At the GGA-PBEsol level, molybdenum(0 0 1) surface (9.4 Å film) shows a nearest-neighbor distance averaged over all atoms of 2.623 angstrom, a slab thickness between the outermost nuclei of 7.501 angstrom and a separation of the closest pair of atoms of 2.598 angstrom.
According to GGA-PBE, Hf2TaNbC4(0 1 0) surface [C2/m, #12] (6.4 Å film) has a nearest-neighbor distance averaged over all atoms of 2.122 angstrom, a slab thickness between the outermost nuclei of 4.770 angstrom and a separation of the closest pair of atoms of 2.058 angstrom.
At the r2SCAN meta-GGA level, aluminum(III) oxide(0001) surface [P3121, #152] (11.0 Å film) shows an E_vac − E_VBM of 7.3 eV.
At the GGA-PBE level, γ-TiCu(1 0 0) surface (7.8 Å film) shows a workfunction of 3.6 eV.
According to GGA-PBE, V_Sc⁰ in ordered Sc0.5In0.5N [R-3m, #166] (28-atom cell) (remark: doubtful) has a total magnetization of the cell of 0.477 μ_B and a largest on-site spin moment of 0.040 μ_B.
At the DFT-LDA level, the (10-10) surface of 6H-ZnS [P63mc] (7.8 Å film) shows a calculated bandgap of 0.7 eV. Measurements on bulk ZnS (6H, P63mc) find a band gap of 3.84 eV.
At the r2SCAN meta-GGA level, the (11-20) surface of CoPdNi [P3m1] (5.2 Å film) shows an electronic DOS in a window of about ±0.2 eV centered on the Fermi energy of 0.863 states/eV per atom, an electron spin polarization in an energy window around E_F of -67.80 % and a largest on-site spin moment of 2.150 μ_B.
According to GGA-PBEsol, the (110) surface of MnFeCoNi [Pmm2] (4.0 Å film) has a surface energy σ of 2.6 J/m².
At the PBE+D3(BJ) level, Sn2SiGeO8 [C2] (remark: doubtful) shows an orientationally averaged effective hole mass (harmonic average) of 3.434 m₀.
According to r2SCAN meta-GGA, V_Cd⁰ in ordered Cd0.5Hg0.5Te [P3m1, #156] (36-atom cell, from the pure elements) has a defect formation energy of 2.5 eV.
According to HSE06 hybrid DFT, HfWO4(0 0 1) surface [P21, #4] (10.3 Å film) has a calculated bandgap of 0.2 eV.
According to GGA-PBE, zinc germanium dinitride(11-20) surface [R3m, #160] (8.0 Å film) has a CBM depth below vacuum of 5.1 eV.
At the LDA+U level, chalcostibite copper antimony disulphide(1 0 0) surface (15.0 Å film) (remark: doubtful: it includes the strain energy of another functional's geometry) shows a surface energy σ of 0.6 J/m².
According to r2SCAN+D3(BJ), Bi_W in NbW2MoSe8 [P-6m2, #187] (25% Bi) has a lattice parameter a of 3.374 angstrom, a unit-cell edge length c of 26.28 angstrom, a mean distance between the dopant and its 6 nearest neighbours of 2.894 angstrom and a change in average atomic volume of 3.498 %.
According to r2SCAN meta-GGA, SnCSi10 [Cm, #8] has an atomic volume of 19 A^3/atom.
At the GGA-PBEsol level, Sc3GaBAlN6 [Cm, #8] (remark: doubtful: the cell and its end members may not have kept one structure) shows an energy relative to the composition-weighted average of Sc3Ga2AlN6 and Sc3B2AlN6 in their Cm forms of 15.01 meV atom⁻¹.
According to r2SCAN meta-GGA, yttrium orthochromite(1 0 0) surface [Pnma, #62] (11.2 Å film) (remark: not the ground state) has a CBM depth below vacuum of 3.4 eV.
According to LAK, titanium diantimonide [I4/mcm, #140] (remark: doubtful: the average over energy may be far from the value at the Fermi level itself, and can even change the other way) has an electronic DOS in a window of about ±0.4 eV centered on the Fermi energy of 0.366 states/eV per atom.
According to PET-OMat-S (machine-learned potential), ordered ZnS0.2Se0.8 [R3m, #160] has an atomic volume of 23 A^3/atom.
At the GGA-PBE level, PdNi [C2/m] shows an electronic DOS in a window of about ±0.2 eV centered on the Fermi energy of 1.568 states/eV per atom, a mean magnitude of the group velocity on the Fermi surface of 2.290 10⁵ m/s, an electron spin polarization in an energy window around E_F of -79.69 % and a largest on-site spin moment of 0.863 μ_B.
According to GGA-PBEsol, Hf substituting for Zn in β-brass (CuZn) [Pm-3m] (1 in 16) has an electronic DOS in a window of about ±0.4 eV centered on the Fermi energy of 0.334 states/eV per atom.
At the LAK level, a two-dimensional crystal of In4Te2SeS shows a CBM depth below vacuum of 4.0 eV.
According to DFT-LDA, C_Si⁰ (next to 4 Ge) in Ge5Si2C [P3m1, #156] (under -0.5% of biaxial strain in the (0001) plane (on the ordered crystal's own axes), 32-atom cell, from the pure elements) has a defect formation energy of 1.8 eV.
At the GGA-PBEsol level, a (010)-cut slab of calcium difluoride (about 7 Å thick, with Cl for the outermost F) shows a CBM depth below vacuum of 2.0 eV.
At the GGA-PBE level, InAl3N4 [P3m1] (remark: doubtful: it includes the strain energy of another functional's geometry) shows a formation energy from the elements of -0.9 eV atom⁻¹.
According to r2SCAN meta-GGA, a (10-10)-cut slab of cadmium(II) selenide (about 11 Å thick, with Te for the outermost Se) has a CBM depth below vacuum of 4.2 eV.
At the GGA-PBEsol level, CuGaOS [P3m1] shows an electronic DOS in a window of about ±0.2 eV centered on the Fermi energy of 0.310 states/eV per atom.
According to GGA-PBE, cubic perovskite strontium zirconium trioxide has an atomic volume of 14 A^3/atom. Experimentally, SrZrO3 (Pnma) has a volume of 13.79 Å³/atom (diffraction).
At the GGA-PBE level, S_Sb in InGaAsSb [R3m, #160] (1 in 7) (remark: doubtful) shows a substitutional energy of -0.9 eV.
At the PBE+D3 level, Mg4SnSiO8 [F-43m, #216] shows an energy relative to the composition-weighted average of Mg2SiO4 and Mg2SnO4 in their Fd-3m forms of 32.05 meV atom⁻¹.
At the PET-OMAD-S (machine-learned potential) level, SnZnSi2O6(0 0 1) surface [C2/c, #15] (5.1 Å film) shows a surface energy σ of 0.6 J/m².
According to GGA-PBE, the (110) surface of SrPdPtAs2 [P4/nmm] (6.6 Å film) (remark: doubtful: it includes the strain energy of another functional's geometry) has a surface energy σ of 0.7 J/m².